Computed values

Calculations on a substitutional Ge impurity at the Si site (Ge_{Si}) in MnP-type nickel monosilicide (Pnma, #62) (1 in 16) with RPBE yield a D(E) averaged from about 0.4 eV below to about 0.4 eV above E_F of 0.295 states/eV per atom.
Calculations on GeNiPtSi (Pmn2_1, #31) with WC yield a D(E) averaged from about 0.4 eV below to about 0.4 eV above E_F of 0.294 states/eV per atom.
Calculations on the neutral Ti vacancy (V_{Ti}) (site 1 of 2) in ordered Zr0.4Ti0.6N (R-3m, #166) (40-atom cell) with DFT-r2SCAN yield a D(E) averaged from about 0.4 eV below to about 0.4 eV above E_F of 0.349 states/eV per atom.
With PBE+D3(BJ), we obtain for ordered Zr0.5Ti0.5Cl3 (P-31m, #162) (remark: doubtful) a D(E) averaged from about 0.4 eV below to about 0.4 eV above E_F of 0.380 states/eV per atom and a spin polarization around the Fermi energy of 60.35 %.
With DFT (LDA), we obtain for Mg3Cu3Ag2 (C222) a D(E) averaged from about 0.4 eV below to about 0.4 eV above E_F of 0.295 states/eV per atom and a mixing energy relative to Mg3Cu5 and Mg3Ag5 in the C222 structure of 23.19 meV atom⁻¹.
Calculations on a substitutional In impurity at the Sn site (In_{Sn}) (site 1 of 2) in CGe5Si4Sn2 (P1, #1) (1 in 4) with DFT-PBEsol yield a D(E) averaged from about 0.4 eV below to about 0.4 eV above E_F of 0.157 states/eV per atom.
Calculations on the neutral Zr vacancy (V_{Zr}) in CHf2N2Zr (I4/mmm, #139) (30-atom cell) with DFT-PBE yield a D(E) averaged from about 0.4 eV below to about 0.4 eV above E_F of 0.249 states/eV per atom.
Calculations on a substitutional Pt impurity at the Au site (Pt_{Au}) in AuPd (R-3m, #166) (under +1% of biaxial strain in the (0001) plane ({111} on the underlying cubic axes), 6.25% Pt) with DFT-PBEsol (remark: doubtful) yield a D(E) averaged from about 0.4 eV below to about 0.4 eV above E_F of 0.745 states/eV per atom.
Calculations on Ta (Im-3m) with DFT-PBEsol yield a D(E) averaged from about 0.4 eV below to about 0.4 eV above E_F of 1.309 states/eV per atom.
Calculations on a substitutional Sc impurity at the Hf site (Sc_{Hf}) in ordered Hf0.5Ti0.5Si2 (P-1, #2) (1 in 6) with DFT-PBE yield a D(E) averaged from about 0.4 eV below to about 0.4 eV above E_F of 0.262 states/eV per atom.
Calculations on MnPtSb (F-43m, #216) with DFT-PBE yield a D(E) averaged from about 0.4 eV below to about 0.4 eV above E_F of 0.316 states/eV per atom, a spin polarization around the Fermi energy of 62.79 % and a maximum site-projected spin moment of 3.875 μ_B. Experimentally, it has an ordered moment of 4.02 μB (for Mn, XMCD sum rules).
With AM05, we obtain for osbornite (titanium(III) nitride) a D(E) averaged from about 0.4 eV below to about 0.4 eV above E_F of 0.410 states/eV per atom.
With r2SCAN+rVV10, we obtain for the neutral P vacancy (V_{P}) in IrPSr (P2_13, #198) (24-atom cell) a D(E) averaged from about 0.4 eV below to about 0.4 eV above E_F of 0.390 states/eV per atom.
Calculations on CN5Nb3Ta3 (P4mm, #99) with PBE+SOC yield a D(E) averaged from about 0.4 eV below to about 0.4 eV above E_F of 0.399 states/eV per atom.
With optB86b-vdW, we obtain for lanthanum hexaboride (LaB6) (Pm-3m, #221) a D(E) averaged from about 0.4 eV below to about 0.4 eV above E_F of 0.139 states/eV per atom.
Calculations on Hf5N7Zr2 (Immm, #71) with DFT (LDA) yield a D(E) averaged from about 0.4 eV below to about 0.4 eV above E_F of 0.284 states/eV per atom.
Calculations on Co4Cu3 (P3m1) with DFT-r2SCAN yield a D(E) averaged from about 0.4 eV below to about 0.4 eV above E_F of 0.592 states/eV per atom, a spin polarization around the Fermi energy of -52.77 % and a maximum site-projected spin moment of 1.891 μ_B.
Calculations on a substitutional In impurity at the Cd site (In_{Cd}) (site 2 of 2) in ordered Mg0.2Cd0.8O (C2/m, #12) (1 in 12) with DFT-PBEsol yield a D(E) averaged from about 0.4 eV below to about 0.4 eV above E_F of 0.044 states/eV per atom.
Calculations on a substitutional P impurity at the Si site (P_{Si}) in GeSiSn (P-3m1, #164) (12.5% P) with DFT (LDA) yield a D(E) averaged from about 0.4 eV below to about 0.4 eV above E_F of 0.136 states/eV per atom.
Calculations on the neutral Sn vacancy (V_{Sn}) (site 1 of 4) in Si2Sn (P3m1, #156) (36-atom cell) with rSCAN yield a D(E) averaged from about 0.4 eV below to about 0.4 eV above E_F of 0.203 states/eV per atom.
Calculations on a substitutional C impurity at the B site (C_{B}) (site 2 of 3) in molybdenum diboride (MoB2) (P6_3/mmc, #194) (12.5% C) with DFT-r2SCAN yield a D(E) averaged from about 0.4 eV below to about 0.4 eV above E_F of 0.404 states/eV per atom.
With RPBE, we obtain for 6R-calcium disilicide (R-3m, #166) a D(E) averaged from about 0.4 eV below to about 0.4 eV above E_F of 0.178 states/eV per atom.
With rSCAN, we obtain for a neutral W vacancy in WP2 (C2/m) (36-atom cell) a D(E) averaged from about 0.4 eV below to about 0.4 eV above E_F of 0.283 states/eV per atom.
Calculations on Pd4Si3Ge (R3) with DFT-PBE (remark: doubtful: the average over energy may be far from the value at the Fermi level itself, and can even change the other way) yield a D(E) averaged from about 0.4 eV below to about 0.4 eV above E_F of 0.374 states/eV per atom.
Calculations on MoN3WZr (Cmc2_1, #36) with BLYP yield a D(E) averaged from about 0.4 eV below to about 0.4 eV above E_F of 0.303 states/eV per atom.
Calculations on La2Mg17 (R-3m, #166) with rev-vdW-DF2 yield a D(E) averaged from about 0.4 eV below to about 0.4 eV above E_F of 0.396 states/eV per atom.
With DFT-PBE, we obtain for a free-standing 2D crystal of HfSe2SnTe2 a D(E) averaged from about 0.4 eV below to about 0.4 eV above E_F of 0.296 states/eV per atom.
Calculations on a substitutional Sb impurity at the Se site (Sb_{Se}) (next to 3 Ti) in Se4SnTi (P-3m1, #164) (1 in 16) with r2SCAN+rVV10 yield a D(E) averaged from about 0.4 eV below to about 0.4 eV above E_F of 0.285 states/eV per atom.
Calculations on Mo2Nb2S3Se3 (Pm, #6) with DFT-PBE yield a D(E) averaged from about 0.4 eV below to about 0.4 eV above E_F of 0.436 states/eV per atom and a mixing energy relative to NbMoSe3 and NbMoS3 in the P21/m structure of 12.02 meV atom⁻¹.
With optB88-vdW, we obtain for a substitutional Nb impurity at the vanadium site (Nb_{V}) (site 7 of 7) in Al4C4TiV7 (Pm, #6) (14.3% Nb) a D(E) averaged from about 0.4 eV below to about 0.4 eV above E_F of 0.540 states/eV per atom.
With DFT-PBE, we obtain for α-Ta5Si3 (I4/mcm) a D(E) averaged from about 0.4 eV below to about 0.4 eV above E_F of 0.374 states/eV per atom.
Calculations on a neutral Al-on-Ru antisite defect (Al_{Ru}) in Al2CoRu (P4/mmm, #123) (32-atom cell) with DFT-PBEsol yield a D(E) averaged from about 0.4 eV below to about 0.4 eV above E_F of 0.488 states/eV per atom.